formula & space group & case & functional & result & measured \\
\hline
Mn3ZnC & Pm-3m & - & HSE06 & lowest q = 0 optical phonon frequency ν_opt (minus sign if imaginary) 141.3 cm⁻¹ & - \\
Ca3MgAs2N6 & P1 & - & PBEsol & ε(0) 11.3 & - \\
LaCo2B2 & I4/mmm & -3% biaxial strain in the (001) plane & r²SCAN & lattice strain Δd/d_0 of the (001) planes 2.930 % & - \\
Cd2Mg2SSe3 & P3m1 & - & r²SCAN & mean atomic volume 26.7 Å3/atom & - \\
Bi2TaNbO8 & C2 & - & PBEsol & ε(0) 48.3 & - \\
Hg3STe2 & Cc & - & PET-MAD-S 1.6 (machine-learned potential) & mean atomic volume 32.1 Å3/atom & - \\
RbSnInCl6 & P312 & - & HISS & compression modulus 14 GPa & - \\
Ti3C2Si & P63/mmc & - & PBEsol & mean atomic volume 11.7 Å3/atom & volume 11.89 Å³/atom (diffraction) \\
AlPt2In & Cmcm & - & mBEEF & N(E) within ~0.2 eV of E_F 0.246 states/eV per atom & - \\
Hf3ZrC2N2 & P4mm & - & PBEsol & bulk resistivity at room temperature 12.5 μΩ cm & - \\
CsLiS & R-3m & - & PET-OMAD-S (machine-learned potential) & mean atomic volume 31.2 Å3/atom & - \\
NbNi2Si3 & P-4m2 & - & HSE06 & N(E) within ~0.2 eV of E_F 0.319 states/eV per atom; isotropic shear modulus μ (Hill approximation) 64.97 GPa; Hill-averaged Young's modulus 173.8 GPa; elastic modulus C11 311.0 GPa; elastic modulus C12 90.22 GPa; elastic modulus C13 132.1 GPa & - \\